How well do first-principles methods describe Mo (Im-3m)?

### Lattice constant a
| source | value | notes |
|---|---|---|
| BEEF-vdW | 3.166 Å | calculated |
| r2SCANh | 3.145 Å | calculated |
| HSE06+D3 | 3.099 Å | calculated |
| optB88-vdW | 3.161 Å | calculated |
| r2SCAN+D4 | 3.144 Å | calculated |
| PBE+D3 | 3.13 Å | calculated |
| LDA | 3.111 Å | calculated |
| r2SCAN | 3.153 Å | calculated |
| HSE06 | 3.136 Å | calculated |
| rev-vdW-DF2 | 3.148 Å | calculated |
| B3LYP | 3.174 Å | calculated |
| PBEsol | 3.131 Å | calculated |
| optB86b-vdW | 3.146 Å | calculated |
| PBE | 3.161 Å | calculated |
| measured | 3.14 Å | - |
| measured | 3.147 Å | bcc, 298 K |

### Volume
| source | value | notes |
|---|---|---|
| r2SCAN+D3(BJ)-ATM+SOC | 15.52 Å³/atom | calculated |
| r2SCAN, at 300 K with vibrations | 15.72 Å³/atom | calculated |
| SevenNet-l3i5 (machine-learned potential) | 15.95 Å³/atom | calculated |
| optB86b-vdW | 15.56 Å³/atom | calculated |
| rev-vdW-DF2 | 15.73 Å³/atom | calculated |
| r2SCAN | 15.68 Å³/atom | calculated |
| r2SCAN+D3 | 15.44 Å³/atom | calculated |
| LAK | 16.33 Å³/atom | calculated |
| LDA | 15.08 Å³/atom | calculated |
| revPBE+D3 | 15.09 Å³/atom | calculated |
| HSE06 | 15.43 Å³/atom | calculated |
| SCAN | 15.54 Å³/atom | calculated |
| PBE | 15.79 Å³/atom | calculated |
| PBEsol | 15.34 Å³/atom | calculated |
| measured | 15.59 Å³/atom | diffraction |
| measured | 15.57 Å³/atom | diffraction |
| measured | 15.58 Å³/atom | diffraction |

### Resistivity at 300 K
| source | value | notes |
|---|---|---|
| r2SCAN | 5.381 μΩ cm | calculated |
| PBEsol | 5.264 μΩ cm | calculated |
| phonons alone in r2SCAN, at 300 K | 5.46 μΩ cm | calculated |
| measured | 5 μΩ cm | bcc, 298 K |
| measured | 5.34 μΩ cm | polycrystal, 293 K, handbook value |
| measured | 5.2 μΩ cm | bulk |
| measured | 5.4 μΩ cm | bcc, ideal (bulk) value |

### Electron-phonon coupling
| source | value | notes |
|---|---|---|
| linear response in r2SCAN | 0.43 | calculated |
| PBEsol | 0.427 | calculated |
| r2SCAN | 0.421 | calculated |
| measured | 0.41 | by McMillan's formula, inverted McMillan formula from Tc and the Debye temperature |

### C11
| source | value | notes |
|---|---|---|
| B3LYP | 481 GPa | calculated |
| SG4 | 492 GPa | calculated |
| PBE+D3 | 496 GPa | calculated |
| HSEsol | 564 GPa | calculated |
| LDA | 513 GPa | calculated |
| PBE | 461.6 GPa | calculated |
| r2SCAN | 492.4 GPa | calculated |
| BLYP | 410 GPa | calculated |
| r2SCAN+D4 | 503 GPa | calculated |
| PET-OMat-S (machine-learned potential) | 434.9 GPa | calculated |
| HSE06 | 539.7 GPa | calculated |
| vdW-DF-cx | 490 GPa | calculated |
| optB88-vdW | 459.2 GPa | calculated |
| r2SCAN+rVV10 | 505 GPa | calculated |
| measured | 460 GPa | bcc, single crystal, 298 K |
| measured | 450 GPa | bcc |

### Bulk modulus
| source | value | notes |
|---|---|---|
| PW91 | 259.6 GPa | calculated |
| r2SCAN+rVV10 | 279 GPa | calculated |
| PBEsol | 280.3 GPa | calculated |
| LAK | 244.2 GPa | calculated |
| r2SCAN | 273.1 GPa | calculated |
| LDA | 292.7 GPa | calculated |
| revPBE | 258.5 GPa | calculated |
| PBE | 259.9 GPa | calculated |
| HSE06 | 289.4 GPa | calculated |
| EAM (force field) | 261.2 GPa | calculated |
| SCAN | 271.8 GPa | calculated |
| MS2 | 278.2 GPa | calculated |
| PET-OMAD, Reuss's bound at 300 K, on a structure that the potential relaxed and DFT didn't | 255 GPa | calculated |
| PBE+D3(BJ)-ATM+SOC | 275.4 GPa | calculated |
| measured | 261 GPa | fiber |
| measured | 261.2 GPa | - |

### Cohesive energy
| source | value | notes |
|---|---|---|
| PBE | 6.31 eV/atom | calculated |
| the RPA on formation and cohesion (on PBE's orbitals) | 6.41 eV/atom | calculated |
| r2SCAN | 5.63 eV/atom | calculated |
| r2SCAN+rVV10 | 6 eV/atom | calculated |
| measured | 157.5 kcal/mol, or 6.83 eV per atom | 298 K |
| measured | 157.3 kcal/mol, or 6.821 eV per atom | bcc, enthalpy of atomization |
| measured | 658 kJ/mol, or 6.82 eV per atom | atomisation enthalpy |

### Debye temperature
| source | value | notes |
|---|---|---|
| HSE06 | 497.7 K | calculated |
| vdW-DF2 | 428 K | calculated |
| PET-MAD-S 1.6 (machine-learned potential) | 419.3 K | calculated |
| revPBE+D3 | 483 K | calculated |
| PET-OMat-S (machine-learned potential) | 438.4 K | calculated |
| PBEsol | 467.1 K | calculated |
| r2SCAN | 467.5 K | calculated |
| optB88-vdW | 447 K | calculated |
| RPBE | 448 K | calculated |
| PBE | 455.6 K | calculated |
| LDA | 469 K | calculated |
| OFR2 | 464 K | calculated |
| optB86b-vdW | 458 K | calculated |
| rSCAN | 462.6 K | calculated |
| measured | 460 K | calorimetric, low-temperature specific heat |
| measured | 470 K | calorimetric, limit at 0 K |
| measured | 377 K | b.c.c., 298 K |

### Young's modulus
| source | value | notes |
|---|---|---|
| r2SCANh | 357 GPa | calculated |
| r2SCAN | 329.4 GPa | calculated |
| MS2 | 344.4 GPa | calculated |
| PBEsol | 329.8 GPa | calculated |
| PBE | 310 GPa | calculated |
| HSE06 | 370.1 GPa | calculated |
| AM05 | 336 GPa | calculated |
| PW91 | 299.5 GPa | calculated |
| MACE-MPA-0 (machine-learned potential) | 293.5 GPa | calculated |
| SG4 | 328.9 GPa | calculated |
| PET-MAD-S 1.6 (machine-learned potential) | 256.1 GPa | calculated |
| LDA | 337 GPa | calculated |
| HSE06+D3 | 410 GPa | calculated |
| r2SCAN+D4 | 336 GPa | calculated |
| measured | 325 GPa | 293 K |
| measured | 317 GPa | bcc, 293 K |
| measured | 330 GPa | annealed |

### Thermal expansion at 300 K
| source | value | notes |
|---|---|---|
| LDA | 4.784 10⁻⁶/K | calculated |
| r2SCAN | 5.1 10⁻⁶/K | calculated |
| PBEsol | 4.982 10⁻⁶/K | calculated |
| PBE | 5.42 10⁻⁶/K | calculated |
| PET-OMAD-S (machine-learned potential) | 5.474 10⁻⁶/K | calculated |
| measured | 5.2 10⁻⁶/K | bcc |
| measured | 4.9 10⁻⁶/K | bcc |